formula & space group & case & theory & remark & result & lab value \\
\hline
LiBaBi & P-62m & +2% uniaxial strain along [0001] & SevenNet-0 (machine-learned potential) & - & lowest zone-centre optic mode frequency (negative when imaginary) 29.85 cm⁻¹ & - \\
CdS (cadmium monosulfide) & F$\bar{4}$3m, cubic & keeping the CdSe lattice & PBE+D3(BJ) & - & modulus of rigidity (Hill average) 18.12 GPa; E$_{VRH}$ 45.38 GPa; single-crystal elastic constant C11 45.59 GPa; single-crystal elastic constant C12 23.01 GPa; single-crystal elastic constant C44 24.88 GPa & unstrained CdS (P63mc): Young's modulus = 45 GPa; unstrained CdS (hexagonal, P63mc): shear modulus = 15 GPa (polycrystal, 293 K) \\
Zr$_2$HfMg & Pmm2, orthorhombic & pressurized to 2 GPa & GGA-PBEsol & - & longest Zr bond length in the first coordination shell 3.198 angstrom; volumetric change -2.302 % & - \\
MnMg$_3$O$_4$ & C2/m, monoclinic & under uniaxial strain of +1.5% in the [001] direction & GGA-PBEsol & - & lattice parameter along the a axis 9.999 angstrom; unit-cell edge length b 2.987 angstrom; c-axis length 5.312 angstrom; volumetric mass density 4.079 g/cc; average nearest-neighbour interatomic distance 2.111 angstrom; min. Mg–1NN distance 2.089 angstrom & - \\
PtMo & P4/mmm, tetragonal & - & GGA-PBEsol & - & density of electronic states g(E) within roughly 0.2 eV on either side of the Fermi level 0.931 states/eV per atom; mean magnitude of the group velocity on the Fermi surface 4.353 10⁵ m/s & - \\
BiLi$_2$SbF$_{12}$ & P$\bar{1}$, triclinic & - & GGA-PBE & - & volumetric mass density 4.088 g/cc; average nearest-neighbour interatomic distance 1.988 angstrom; unit-cell edge length b 5.590 angstrom; average nearest-neighbor distance at the 6-coordinate Sb site 1.921 angstrom & - \\
Cr$_2$CuScS$_4$ & P4/mmm, tetragonal & pressurized to 5 GPa & r²SCAN & - & net magnetic moment μ 0.0 μ_B/atom & - \\
TaMo3S7Te & Cm & - & PBE+D3(BJ) & - & volume 18 Å^3/atom & - \\
NbSnPb$_2$O$_6$ & P4/mmm, tetragonal & - & optB88-vdW & doubtful: it includes the strain energy of another functional's geometry & ΔE$_f$ -1.9 eV/atom & - \\
MnSn$_2$ (manganese distannide) & I4/mcm, tetragonal & biaxially strained by -2.25% in the (100) plane, cell otherwise fixed & LAK & - & density of electronic states g(E) within roughly 0.2 eV on either side of the Fermi level 0.400 states/eV per atom; spin polarization near E$_F$ -14.36 %; max. atomic spin moment m$_s$ 2.881 μ_B & unstrained MnSn2 (tetragonal, I4/mcm): ordered moment = 2.33 μB (for Mn, 4.2 K) \\
ZrSi$_5$C$_6$ & R3, rhombohedral & - & rev-vdW-DF2 & - & orientationally averaged effective hole mass (harmonic average) 1.102 m₀ & - \\
InFeO$_3$ & R32, rhombohedral & - & PBEsol0 & - & theoretical band gap 4.4 eV & - \\
Ir$_4$InLiO$_8$ & F$\bar{4}$3m, cubic & biaxial ε$_∥$ = -1%, (001) plane & GGA-PBE & - & density of electronic states g(E) within roughly 0.4 eV on either side of the Fermi level 0.307 states/eV per atom; E(ε) − E(0) 1.256 meV/atom; mean in-plane stress (negative in compression) -1.487 GPa & - \\
GaN (gallium mononitride) & - & under uniaxial strain of -1% in the [0001] direction & Stillinger-Weber (force field) & - & volume 11 Å^3/atom & unstrained GaN (P63mc): volume = 11.52 Å³/atom (diffraction) \\
C (carbon) & Fd$\bar{3}$m, cubic & under uniaxial strain of -1.5% in the [110] direction & GGA-PBEsol & - & theoretical band gap 3.9 eV & unstrained C (diamond, Fd-3m): band gap = 5.48 eV (0 K) \\
Al$_2$InSc$_2$N$_5$ & I4/mmm, tetragonal & under uniaxial strain of +2% in the [001] direction & GGA-PBEsol & - & volume 11 Å^3/atom & - \\